Task: estimate the DFT (PBEsol) result for AuAsF4 (Cmmm).
Answer: volume 16.4 Å³ per atom

Q: What does DFT (PBEsol) give for M'-type lutetium orthotantalate (+2% uniaxial strain along [010], other dimensions held)?
A: The mean distance to the nearest neighbour is 1.974 Å, the shortest distance from Lu to its first shell of neighbours is 2.224 Å and the longest distance from Lu to its first shell of neighbours is 2.608 Å.

Q: What does PBE+D3(BJ) give for Bi$_4$Te$_2$Se (No. 166) (+1.6% uniaxial strain along [1-100])?
A: The lattice constant a is 4.436 Å, the lattice constant c is 40.60 Å, the density is 8.512 g/cm³, the mean distance to the nearest neighbour is 3.068 Å, the shortest distance from Bi to its first shell of neighbours is 3.049 Å and the longest distance from Bi to its first shell of neighbours is 3.104 Å.

Q: What does PET-OMat-S (machine-learned potential) give for ordered Hf$_{0.4}$Zr$_{0.2}$Ti$_{0.4}$N (No. 8) (-2.4% biaxial strain in the (010) plane)?
A: The energy relative to the unstrained cell is 24.54 meV/atom and the mean in-plane stress, positive in tension is -15.78 GPa.

Task: estimate the SevenNet-0+D3(BJ) (machine-learned potential) result for CuPt-ordered In$_{0.5}$Ga$_{0.5}$As (No. 160) (+1.5% uniaxial strain along [0001]).
Answer: energy relative to the unstrained cell 1.274 meV/atom and uniaxial stress, positive in tension 1.089 GPa

Task: estimate the DFT-LDA result for ordered Hf$_{0.25}$Zr$_{0.25}$Ti$_{0.5}$O$_2$ (No. 47).
Answer: calculated band gap 1.74 eV

Q: What does DFT (PBE) give for PtNi$_3$GeSi$_3$ (No. 6)?
A: The lowest optical phonon at the zone centre (negative if imaginary) is 107.9 cm⁻¹.

Task: estimate the DFT (PBEsol) result for WReO6 (P4/mmm) (remark: doubtful: it includes the strain energy of another functional's geometry).
Answer: formation energy -1.94 eV per atom

When WSSe (alloy, P63/mmc) is measured, the optical gap is 1.77 eV (1 layer, micro-photoluminescence peak).
Q: What does r2SCAN meta-GGA give for WSSe (No. 164)?
A: The calculated smallest direct gap is 1.832 eV.

When NbN (P-6m2) is measured, the volume is 10.44 Å³/atom (diffraction).
Q: What does DFT-LDA give for WC-type NbN (P-6m2)?
A: The volume is 10.5 Å³ per atom.

Q: What does DFT (PBE) give for HfZr3O8 (P-4m2) (+3% biaxial strain in the (001) plane, other dimensions held)?
A: The mean electron effective mass is 0.83 electron masses.

Q: What does DFT (PBE) give for Zr$_2$Cd (No. 139)?
A: The volume is 22.4 Å³ per atom.

Q: What does DFT (PBEsol) give for ordered Ga$_{0.125}$Al$_{0.875}$ (No. 65) (-1% uniaxial strain along [010]) (remark: doubtful: the k-mesh, or the interpolation on it, may be too coarse)?
A: The lattice constant a is 8.238 Å, the lattice constant c is 2.817 Å, the mean distance to the nearest neighbour is 2.801 Å, the shortest distance from Al to its first shell of neighbours is 2.798 Å, the longest distance from Al to its first shell of neighbours is 2.886 Å and the mean transverse strain is 0.324 %.

Q: What does GFN1-xTB (tight binding) give for tungsten(VI) sulfide (WS$_3$) (No. 74) (+2% biaxial strain in the (010) plane)?
A: The volume is 20.0 Å³ per atom.

Task: estimate the GW (G₀W₀@PBEsol) result for ordered Ba$_{0.5}$Sr$_{0.5}$Zr$_{0.5}$Ti$_{0.5}$O$_3$ (No. 25) (+1.5% uniaxial strain along [001]).
Answer: calculated smallest direct gap 4.212 eV

Q: What does LAK give for rock salt molybdenum mononitride (No. 225) (on the lattice of TiN)?
A: The density of states within about 0.2 eV of the Fermi level is 0.729 states/eV per atom and the mean Fermi velocity is 6.706 10⁵ m/s.